Calculated properties

crystal  symmetry  case  theory  remark  result  experiment
C15 Ni2Sc  -  -  revPBE  -  cell parameter a 6.965 Å  a = 6.926 Å (C15 Cu2Mg type)
Ca3Ga3TaSi2O14  P321  -  rVV10  -  shear modulus (isotropic average) 34.3 GPa; orientation-averaged Young's modulus 93.0 GPa; Poisson coefficient ν in the isotropic approximation 0.354; elastic stiffness coefficient c11 150 GPa; elastic stiffness coefficient c12 74.6 GPa; elastic stiffness coefficient c13 77.0 GPa  C11 = 159.8 GPa (4.2 K, ultrasonic pulse-echo), C12 = 74.6 GPa (296 K, at constant electric field), C13 = 70.6 GPa (4.2 K, ultrasonic pulse-echo)
Au2Ho  #139  -  B3LYP  -  cell parameter a 3.784 Å; lattice constant c 9.089 Å  a = 3.677, c = 8.942 Å (diffraction)
zinc-blende CdS  F-43m  -  B3LYP  -  bulk elastic modulus 53 GPa  CdS (wurtzite, P63mc): bulk modulus = 62 GPa (298 K)
huntite-type gadolinium ferroborate  -  -  r2SCAN+U, Reuss's bound at 300 K  -  bulk elastic modulus 167 GPa  -
MoBr3  Pmmn  -  SCAN  -  spin contribution to the Mo magnetic moment 1.96 μB  -
rock-salt EuSe  Fm-3m  -  revPBE  -  elastic stiffness coefficient c33 98.8 GPa; elastic stiffness coefficient c44 22.0 GPa; elastic stiffness coefficient c66 22.0 GPa  C44 = 22.8 GPa (NaCl type, single crystal)
green phase CuDy2BaO5  -  -  HSEsol  -  electronic contribution to the dielectric constant 4.29  -
rock-salt calcium monoselenide  -  -  BEEF-vdW, with its ensemble's spread  -  formation energy from the elements -2.08 eV atom⁻¹  formation enthalpy = -368.2 kJ/mol (single crystal, 298 K)
zabuyelite (Li2CO3)  C2/c  -  PBE+D3  of the electrons alone, at long wavelengths  optical index n 1.56; double refraction 0.156  refractive index = 1.43 (monoclinic, at 589 nm, lower of two listed values)
Cs2AgBiBr6  Fm-3m  -  revTPSS  -  calculated smallest direct gap 2.44 eV  Cs2AgBiBr6 (Fm-3m): smallest direct gap = 2.5 eV (film, optical absorption)
Co3O4  Fd-3m  -  revPBE  -  highest Γ phonon frequency (with NAC) 608 cm⁻¹  -
Pt  Fm-3m  -  optB86b-vdW  -  compressional wave velocity v_p 4.02 km/s; transverse sound velocity 1.63 km/s; Debye temperature 220 K  longitudinal speed of sound = 3.96 km/s (polycrystal, 293 K), transverse speed of sound = 1730 m/s (293 K), Debye temperature = 234 K (0 K)
barium orthovanadate  #166  -  DFT (LDA)  -  highest Γ phonon frequency (with NAC) 940 cm⁻¹  -
trigonal Se  P3221  -  BLYP  it relaxed far from the starting structure  calculated energy band gap 1.76 eV  band gap = 1.8 eV (0 K)
CsCl-type AuEr  -  -  r2SCAN+rVV10  -  atomic volume 21.8 Å³/atom  volume = 22.08 Å³/atom (diffraction)
NaMnF3  Pnma  -  DFT (PBEsol)  in its own antiferromagnetic order  net magnetization 0.00 μ_B/atom  -
strontium dihydroxide  #62  -  BEEF-vdW  -  formation energy from the elements -1.85 eV atom⁻¹  formation enthalpy = -959.4 kJ/mol (298 K)
orthorhombic cupric telluride  -  -  MS2  -  formation energy from the elements -0.07 eV atom⁻¹  formation enthalpy = -0.1223 eV/atom (powder, 298 K, emf)
α-niobium(IV) oxide  #88  -  DFT (LDA)  -  electronic contribution to the dielectric constant 15.6  electronic permittivity = 7.4 (low-temperature tetragonal, along c, 298 K, IR reflectance oscillator fit)
NbSe3  P21/m  -  r2SCAN0  -  cell parameter a 10.299 Å; lattice parameter b 3.490 Å; lattice constant c 15.827 Å; lattice angle β 109.32 deg  -
rock-salt lead monosulfide  -  on the r2SCAN+rVV10 structure  QSGW  -  calculated smallest direct gap 1.07 eV  smallest direct gap = 0.41 eV (rocksalt, 300 K)
CdK3B5O10  #14  -  rVV10  -  atomic volume 13.6 Å³/atom  volume = 13.75 Å³/atom (296 K, diffraction)
o-terbium manganite  -  -  B3LYP  without LO-TO splitting  highest Γ-point phonon frequency 658 cm⁻¹  highest zone-centre phonon = 644.4 cm⁻¹ (orthorhombic perovskite, single crystal, 300 K, far-infrared reflectivity)